DFT results

Crystal	Space group	Case	Method	Remark	Result	lab value
cubic BaZrO3	Pm-3m	+2% biaxial strain in the (111) plane	optB88-vdW	-	energy relative to the unstrained cell 11.28 meV/atom; mean in-plane stress, positive in tension 5.805 GPa	-
YSc2InN4	R-3m	-	PBEsol	-	energy of formation -1.44 eV per atom	-
ordered Hf0.5Ti0.5NbO4	No. 35	+4.5% biaxial strain in the (010) plane, other dimensions held	LAK	-	net moment 0.17 μB per atom	-
ordered Hf0.5Zr0.5N	No. 59	-	PBE+rVV10L	-	density of states within about 0.4 eV of the Fermi level 0.252 states/eV per atom	-
Au2VCS	No. 187	-	SevenNet-0 (machine-learned potential)	doubtful: it relaxed to a cell whose proportions differ from the given one's by over 8%	lowest optical phonon at the zone centre (negative if imaginary) -338.5 cm⁻¹	-
2H-molybdenum ditelluride	No. 194	+2% biaxial strain in the (0001) plane, other dimensions held	rev-vdW-DF2	without LO-TO splitting	top optical phonon 280 cm⁻¹	unstrained MoTe2 (P63/mmc): highest zone-centre phonon 290 cm⁻¹ (micro-Raman)
wurtzite indium nitride	-	+0.75% shear strain between [11-20] and [0001]	PBE+D3(BJ)	without LO-TO splitting	top optical phonon 541 cm⁻¹	InN (F-43m): highest zone-centre phonon 457 cm⁻¹ (film, Raman scattering)
MnZn4Se5	No. 160	-	LAK	-	hole mass (harmonic mean over directions) 0.527 m_e; largest spin moment on one atom 4.402 μB	-
ZrN	Fm-3m	on the lattice of TiN	PBEsol	-	elastic constant C44 136.9 GPa; Poisson's ratio (Hill average) 0.324; longitudinal speed of sound in a polycrystal 10.48 km/s; transverse speed of sound in a polycrystal 5.343 km/s; elastic Debye temperature 847.5 K	unstrained ZrN (B1, Fm-3m): Debye temperature 515 K (calorimetric, computed per mole of metal atoms only, low-temperature specific heat)
CsPbI2Br	Pmmm	started as Pmmm	SCAN	doubtful: it includes the strain energy of another functional's geometry	energy of formation -1.32 eV per atom	-
YInO3 (yttrium indium oxide)	No. 155	-	PBEsol	doubtful	hole mass (harmonic mean over directions) 2.399 m_e	-
FeNiB2	No. 119	+2.4% biaxial strain in the (100) plane	PBE	-	lattice constant c 15.08 Å; density 6.874 g/cm³; mean distance to the nearest neighbour 1.980 Å; shortest distance from B to its first shell of neighbours 1.790 Å; longest distance from B to its first shell of neighbours 1.838 Å; strain normal to the (100) plane -2.368 %	-
HfSiO4 (hafnium silicate)	No. 65	-	PBE	-	mean electron mass 0.51 electron masses	-
InGaAlP3	No. 44	-	PBE	-	longitudinal speed of sound in a polycrystal 5.852 km/s; transverse speed of sound in a polycrystal 3.342 km/s; elastic Debye temperature 391.1 K	-
SbGa2Al3N6	No. 8	-	MACE-MPA-0 (machine-learned potential)	-	bulk modulus 143 GPa	-
tetragonal zirconia	-	-	PET-OMat-S (machine-learned potential)	-	bulk modulus 169 GPa	ZrO2 (ZrO2 type, 7-coordinated, P21/c): bulk modulus 210 GPa